| Crystal | Space group | Case | Functional | Remark | Result | expt. |
|---|---|---|---|---|---|---|
| SiO2 | P6322 | -1.2% biaxial strain in the (10-10) plane | DFT (PBE) | - | length of lattice vector c 8.525 Å; ρ_calc 2.097 g cm⁻³; mean nearest-neighbour distance 1.615 Å; longest Si–X distance (X = first-shell neighbor) 1.623 Å | unstrained SiO2 (LHP tridymite, P6322): a = 5.05, c = 8.26 Å (high-temperature phase, listed with 400 C); unstrained SiO2 (hexagonal): density 2650 kg/m³ (298 K) |
| orthorhombic ZrSnO4 | Cmmm, No. 65 | - | DFT (PBE) | - | average electron effective mass 0.33 m_0 | - |
| orthorhombic SrCr2P2O10 | Fddd, No. 70 | - | PBE+U | - | largest atomic spin magnetic moment 2.590 Bohr magnetons | - |
| trigonal HfSnSSe3 | P3m1, No. 156 | +3% equibiaxial strain in (0001) | PET-OMAD-S+D3(BJ) (machine-learned potential) | - | strain energy 15.74 meV/atom; mean biaxial stress (tension positive) 3.636 GPa | - |
| tetragonal InH2F | P4/mmm, No. 123 | [001] axis strained uniaxially by -1.5% | optB86b-vdW | - | DOS near EF (about ±0.2 eV) 0.065 states/eV per atom | - |
| rhombohedral LuCoMnO4 | R3m, No. 160 | - | DFT (PBE) | - | a 3.449 Å; length of lattice vector c 24.77 Å; ρ_calc 6.887 g cm⁻³; mean nearest-neighbour distance 1.985 Å | - |
| In4AlBN6 | P3m1 | - | DFT (PBEsol) | - | cell volume per atom 13.0 A^3/atom | - |
| Sb2Te3 | R-3m | -4.5% biaxial strain in the (0001) plane, other dimensions held | DFT-LDA | - | strain energy 46.24 meV/atom; mean biaxial stress (tension positive) -5.674 GPa | - |
| Ga4Se3Te3 | C2/m | on the lattice of Sb4Se3Te3 | rev-vdW-DF2 | - | computed energy band gap 0.00 eV | - |
| orthorhombic InB2As3 | Cmc21, No. 36 | at a pressure of 16 GPa | DFT-LDA | - | DOS near EF (about ±0.4 eV) 0.206 states/eV per atom | - |
| NaPF6 | Fm-3m | - | DFT (PBEsol) | - | G_Hill 9.25 GPa; VRH Young's modulus 24.38 GPa; single-crystal elastic constant C11 54.16 GPa; single-crystal elastic constant C12 6.25 GPa; single-crystal elastic constant C44 4.27 GPa | - |
| orthorhombic InGaTe2 | I222, No. 23 | +2.4% equibiaxial strain in (001) | PET-MAD-S 1.6 (machine-learned potential) | - | cell volume per atom 31.8 A^3/atom | - |
| Hf5C5O2 | C2/m | - | DFT (PBE) | - | ΔHf -1.27 eV per atom | - |
| WO3 | Cmcm | -3% uniaxial strain along [100] | r2SCAN meta-GGA | - | strain energy 7.117 meV/atom; applied uniaxial stress (σ > 0 for tension) -5.318 GPa | - |
| elemental silicon-II | - | [110] axis strained uniaxially by -1.2% | DFT (PBEsol) | - | mean lateral strain ε_lat 0.287 % | - |
| orthorhombic GeSi3 | Pmn21, No. 31 | +1.5% equibiaxial strain in (010) | GFN1-xTB (tight binding) | without LO-TO splitting | ω_max(Γ) 423 1/cm | Si0.75Ge0.25 (diamond-type random alloy, Fd-3m): highest zone-centre phonon 502 cm⁻¹ (film, 300 K, Raman scattering) |
| GaFe3O6 | R3 | - | revPBE | doubtful | average electron effective mass 3.60 m_0 | - |
| orthorhombic Cu2CoPtAl4 | Cmmm, No. 65 | -1% equibiaxial strain in (100) | DFT (PBEsol) | - | longest Pt–X distance (X = first-shell neighbor) 2.993 Å; ε⊥ (normal to the (100) plane) 1.639 % | - |
| rhombohedral Ti3Hf2C2N3 | R3m, No. 160 | -1.2% equibiaxial strain in (0001) | DFT (PBE) | - | a 3.096 Å; length of lattice vector c 38.29 Å; ρ_calc 8.880 g cm⁻³; mean nearest-neighbour distance 2.176 Å; minimum first-shell coordination distance d_min of Ti 2.138 Å; longest Ti–X distance (X = first-shell neighbor) 2.192 Å | - |
| hexagonal lithium indate | P-6m2, No. 187 | P = 4 GPa, initial space group P3m1 | DFT (PBEsol) | doubtful: it includes the strain energy of another functional's geometry | ΔH relative to P-6m2 0.010 meV/atom | - |
| HfZrTiN3 | P3m1 | -3% biaxial strain in the (0001) plane | revPBE | doubtful: the k-mesh, or the interpolation on it, may be too coarse | DOS near EF (about ±0.2 eV) 0.331 states/eV per atom | - |
| cubic potassium hexachlorostannate(IV) | Fm-3m, No. 225 | [110] axis strained uniaxially by -1.2% | HSE06 hybrid DFT | - | computed minimum direct energy gap 3.580 eV | - |
| rhombohedral InGaSb2 | R-3m, No. 166 | - | r2SCAN meta-GGA | - | ΔHf 0.02 eV per atom | - |
| triclinic H12CuSnN2O6 | P-1, No. 2 | (100) plane strained biaxially by +3%, remaining dimensions unchanged | MS2 | - | average electron effective mass 3.92 m_0 | - |
| orthorhombic WPtNi | Imm2, No. 44 | shear strain of +3.6% between the [001] and [100] directions | DFT (PBE) | - | DOS near EF (about ±0.2 eV) 0.582 states/eV per atom; mean carrier speed at the Fermi energy 4.572 10⁵ m/s | - |
| tetragonal Ca2TiVO6 | P4/mmm, No. 123 | at a pressure of 4.5 GPa | r2SCAN meta-GGA | - | spin polarisation near the Fermi level 98.49 % | - |
| trigonal Mg2SSe | P3m1, No. 156 | - | PW91 | - | cell volume per atom 25.5 A^3/atom | - |
| arsenopyrite-type cobalt diantimonide | - | - | SevenNet-0 (machine-learned potential) | - | cell volume per atom 20.5 A^3/atom | - |
| cubic MnPtAgPb | F-43m, No. 216 | - | MACE-MPA-0 (machine-learned potential) | - | G_Hill 10.04 GPa; VRH Young's modulus 29.11 GPa; single-crystal elastic constant C11 101.7 GPa; single-crystal elastic constant C12 92.65 GPa; single-crystal elastic constant C44 16.96 GPa; Poisson's ratio (Voigt–Reuss–Hill average) 0.449 | - |
| monoclinic NbWMoS6 | Cm, No. 8 | - | r2SCAN+D3(BJ) | - | minimum first-shell coordination distance d_min of Mo 2.400 Å; longest Mo–X distance (X = first-shell neighbor) 2.414 Å | - |
| trigonal Ce2HfO6 | P-3m1, No. 164 | - | PBEsol0 | - | computed energy band gap 4.08 eV | - |
| EuYN2 | P-6m2 | at 5 GPa | PW91+U | - | cell volume per atom 17.3 A^3/atom | - |